DFT-HSE06 predicts that Ba3SSe2 in P-3m1, no. 164 (+2% biaxial strain in the (11-20) plane, other dimensions held) has a calculated band gap Eg of 2.92 eV.
DFT-PBEsol gives Pb7Sc3 in Cmmm, no. 65 (on the lattice of Gd3Pb7) a calculated band gap Eg of 0.00 eV.
TASK gives AgCd2AlTe4 in I-42m a calculated band gap Eg of 2.15 eV.
DFT-r2SCAN predicts that cadmium metasilicate in R-3c, no. 167 (on the lattice of ZnSiO3) has a calculated band gap Eg of 3.73 eV. When unstrained CdSiO3 (P21/c) is measured, the band gap is 5.1 eV (powder, 10 K, synchrotron UV-VUV luminescence excitation edge).